1. ferruccite (BF₄Na) [Cmcm]: r2SCAN meta-GGA calculated min. direct gap 9.38 eV
2. D019 Fe₃Sn: r2SCAN meta-GGA net spin moment 2.0 μ_B/atom [experimental value: saturation moment per atom 1.7 μB (single crystal, 2 K, SQUID magnetometry)]
3. CuPt-ordered In₀.₅Ga₀.₅P [R3m]: r2SCAN meta-GGA net spin moment 0.0 μ_B/atom
4. Cr₃In₅O₁₂ [I2₁3]: r2SCAN+U electron band mass 0.33 m_e
5. CeLi₄Sn₂ [R-3m]: DFT-LDA calculated min. direct gap 0.19 eV
6. ClIPb [P4/nmm]: G₀W₀@r2SCAN (with r2SCAN's spin-orbit coupling added) calculated direct bandgap E_g,dir (G0W0 with SOC) 3.32 eV, calculated energy of the minimum direct gap above E_g in G₀W₀ with SO coupling 0.00 eV
7. O₅SeTlV [Pna2₁]: r2SCAN meta-GGA net spin moment 0.0 μ_B/atom
8. tetragonal rutile O₂Sn: an optimally tuned hybrid (PBE-based) tuned short-range Fock exchange fraction α 25.4 %, ⟨r²⟩ − ⟨r⟩² of the Wannier function used for tuning 0.87 Å²
9. HIn₂Li₄ [Cmmm]: r2SCAN+rVV10 crystallographic density D_x 3.91 g/cm3, cohesive energy 2.36 eV atom⁻¹, Fermi-level density of states 0.162 per eV per atom
10. beta-Li₃O₄Ta: r2SCAN+rVV10 with independent particles and HSE06's gap, at long wavelengths long-wavelength birefringence in the independent-particle approximation 0.034, index of refraction n(λ → ∞) at the independent-particle level 1.91
11. Al₂CuPd [Fm-3m]: r2SCAN meta-GGA crystallographic density D_x 6.84 g/cm3, energy above the lowest-energy combination of other phases 23 meV/atom, cohesive energy 4.36 eV atom⁻¹, Fermi-level density of states 0.20 per eV per atom
12. CSnTi₂ [R3m]: DFT (PBEsol) room-temperature resistivity 12 μΩ·cm